crystal & space group & system & theory & remark & result & observed \\
\hline
Ga$_7$PSb$_6$ & I$\bar{4}$m2, tetragonal & - & r2SCAN+SOC & - & volume 27.5 Å^3/atom & - \\
Ni2MnCu & C2/c & - & r2SCAN+rVV10 & not the ground state & net magnetic moment μ 1.24 μB per atom & - \\
BaCu$_2$As$_2$ & P4/nmm, tetragonal & - & PET-OMat-S (machine-learned potential) & - & lowest q = 0 optical phonon frequency ν$_{opt}$ (minus sign if imaginary) 44.24 cm^-1 & - \\
LaCoGa$_5$ & P4/mmm, tetragonal & - & vdW-DF2 & - & volume 21.6 Å^3/atom & - \\
InGa$_3$N$_3$As & Cm, monoclinic & - & HISS & - & volume 14.4 Å^3/atom & - \\
InGa3PAs3 & R3m & +3% uniaxial strain along [1-100] & CHGNet 0.3.0 (machine-learned potential) & - & E$_{strain}$ 1.787 meV atom⁻¹; uniaxial stress (tension positive) 0.741 GPa & - \\
Cs$_2$SrPbBi$_2$ & P$\bar{4}$m2, tetragonal & - & HSE06 hybrid DFT & - & volume 48.0 Å^3/atom & - \\
zinc-blende ZnS & - & - & r2SCAN meta-GGA & - & isotropic average of the lattice thermal conductivity tensor at 300 K 35.38 W/m-K; κ$_l$,avg (300 K, no isotope scattering) 39.90 W/m-K & thermal conductivity 27 W/(m K) (300 K) \\